DFT results

MACE-MPA-0 (machine-learned potential) gives indium scandium oxide (InScO3) (C2/m, No. 12) (remark: without LO-TO splitting) a highest Γ-point phonon frequency of 617 1/cm.

r2SCAN gives K2BrI (P4/mmm, No. 123) an atomic volume of 40.6 Å3/atom.

rSCAN predicts that NiCoF2Cl2 (Cmmm, No. 65) has a largest single-site spin moment (m_max) of 2.693 μB.

GFN1-xTB (tight binding) predicts that 33R-SiC (-2% uniaxial strain along [1-100]) has a direction-averaged hole mass m_h (harmonic mean) of 1.037 m_e. Experimentally, unstrained SiC (α, hexagonal, P63mc) has a hole mass of 1 m_e.

PBE predicts that scandium lutetium tantalum oxide (ScLuTa2O8) (P2, No. 3) (+1.5% uniaxial strain along [001]) has a maximum first-shell O–neighbour separation r_max of 2.292 Å and a mean transverse strain ε_trans of -0.458 %.

LDA predicts that tin platinum sulfide (SnPtS4) (C2/m, No. 12) (+2% biaxial strain in the (100) plane, other dimensions held) has a ΔE vs. the undeformed cell of 10.46 meV per atom and a ⟨σ_∥⟩ (tension positive) of 4.077 GPa.

PBE+D4 predicts that Na2O (P63/mmc) has an atomic volume of 13.4 Å3/atom. In the lab, Na2O (Fm-3m) shows a volume of 14.25 Å³/atom (diffraction).

SCAN predicts that strontium chloride (SrCl2) (Pnnm, No. 58) has an atomic volume of 33.2 Å3/atom. Experimentally, SrCl2 (Fm-3m) has a volume of 28.23 Å³/atom (diffraction).